FeNi2Ga (space group P4/mmm) | r2SCAN (remark: doubtful) | orbital moment of the most magnetic element: 0.045 Bohr magnetons
V2MoO6 (space group P-31m), in the unit cell of Ta2MoO6 | vdW-DF2 (remark: doubtful: the average over energy may be far from the value at the Fermi level itself, and can even change the other way) | electronic density of states near the Fermi level (within about 0.2 eV): 0.515 states/eV per atom
Pb5SnS5Se (space group Pm) | r2SCAN (remark: doubtful) | m_e*: 0.23 mₑ
Sn4N (space group Cmce) | LDA | calculated band gap: 0.00 eV
SOBr2 (space group P21/m) | v2-sregTM | m_e*: 1.97 mₑ
C4H6N6O3 (space group C2/c), at 2 GPa | r2SCAN+D3(BJ) | volume per atom: 8.5 Å3/atom; vs measured: C4H6N6O3 (C2/c) at ambient pressure: volume 9.76 Å³/atom (100 K, diffraction)
Ca2Ag2CuNi7 (space group Pm) | r2SCAN+rVV10 | formation enthalpy: -0.01 eV/atom
MnCo2Al (space group Pm-3m) | r2SCAN+rVV10 (remark: doubtful: it includes the strain energy of another functional's geometry) | formation enthalpy: -0.35 eV/atom; vs measured: MnCo2Al (alloy, Pm-3m): formation enthalpy -110.4 kJ/mol (298 K, high-temperature direct synthesis calorimetry)
palladium diselenide (space group Pa-3) | SG4 | volume per atom: 19.2 Å3/atom; vs measured: PdSe2 (Pbca): volume 21.20 Å³/atom (diffraction)
dolomite CaMgC2O6 (space group R-3), +1.6% uniaxial strain along [11-20] | HSE06 | m_e*: 1.58 mₑ
Na3Mn2BiO6 (space group C2/m), at 5 GPa | PBEsol | highest spin magnetic moment among all atomic sites: 3.441 Bohr magnetons
Ni2CuAl4 (space group I4/mmm) | PET-OMat-S (machine-learned potential) | formation enthalpy: -0.20 eV/atom
hexaindium heptasulfide (space group P21/m), (010) biaxial strain, ε = -0.75% | r2SCAN | first-shell In bond distance (max.): 3.079 angstrom | strain perpendicular to the (010) plane: 0.473 %
Ag2HgSiSe4 (space group Pmn21) | r2SCAN | density ρ: 6.114 g cm⁻³ | mean nearest-neighbor separation: 2.414 angstrom | lattice constant a: 8.109 angstrom | b-axis length: 7.326 angstrom | lattice parameter c: 6.952 angstrom | ⟨d_NN⟩ (Ag site, 4-fold coordination): 2.650 angstrom
Hf6WSi (space group Pm-3) | HSE06 | formation enthalpy: 0.06 eV/atom
MgGe2 (space group R-3m) | r2SCAN | bulk modulus: 60 GPa